DFT results

Compound	Space group	Case	Method	Remark	Result	measured
Ga5Al2As5Sb2	Cm, no. 8	neutral Sb-site vacancy (next to 3 Al and 1 Ga), 42-atom cell, from the pure elements	PBEsol	doubtful	formation energy 2.3 eV	-
AgCu6 (110) surface	Immm, no. 71	8.4 Å film	SG4	-	work function 4.7 eV	-
RbLi2BiCl6	R-3	(11-20) surface, 6.6 Å film	HISS	doubtful: the cells may differ in a second way, such as a distortion that only some of them made, so their differences needn't come from the stated change	calculated smallest direct gap 5.132 eV	-
In5Al2NP6	P1, no. 1	Ge on the P site (site 3 of 6), 1 in 12	AM05	-	calculated widest gap near the Fermi level 0.251 eV; calculated gap between filled and empty levels 0.000 eV	-
CV2	-	film, in (110) orientation,, about 7 Å thick, with Mo for the outermost V	PBEsol	-	work function 3.5 eV	-
YSeF (101) surface	P4/nmm, no. 129	10.1 Å film	HSEsol	-	electron affinity 2.3 eV	-
VNi2Al	Fm-3m	Sn substituting for Al, 1 in 8	MACE-MPA-0 (machine-learned potential)	-	substitution energy 1.1 eV	-
Au7AgGa2Sb2	I4/mmm	neutral Au vacancy (12-fold site), 24-atom cell, from the pure elements	r2SCAN	-	formation energy 0.6 eV	-
La3Pt3Ge	P-1	(010) surface, 10.9 Å film	PBEsol	-	density of states within about 0.2 eV of the Fermi level 0.797 states/eV per atom	-
Y3O	R-3c, no. 167	P on the O site, 1 in 8	BEEF-vdW	-	substitution energy 3.5 eV	-
Ta5Ti3C8	C222, no. 21	neutral Ti antisite on the Ta site (site 2 of 4), 32-atom cell, from the pure elements	HSE06	doubtful: it includes the strain energy of another functional's geometry	formation energy -0.6 eV	-
Rb2Po3	Cc	Ba substituting for Rb (site 2 of 2), 1 in 12	PBEsol	-	substitution energy -1.6 eV	-
Ti3AuH3	Pm-3n, no. 223	Sb on the Au site, 1 in 4	SG4	-	density of states within about 0.4 eV of the Fermi level 0.553 states/eV per atom	-
Rb2KTlI4	P2/m, no. 10	neutral I-site vacancy (next to 1 K, 3 Rb and 2 Tl), 32-atom cell	r2SCAN	-	mean outward shift of the defect site's first shell of neighbours -0.102 Å; largest shift of a host atom 0.506 Å	-
CoSeBr	P-1, no. 2	-	HSE06	-	calculated widest gap near the Fermi level 1.879 eV; calculated gap between filled and empty levels 1.879 eV	-
BaPdI4O12	P1, no. 1	Sn on the I site (site 3 of 4), 25% Sn	HSE06	doubtful	calculated widest gap near the Fermi level 1.633 eV	undoped BaPdI4O12 (P1): band gap = 1.97 eV (UV-vis diffuse reflectance)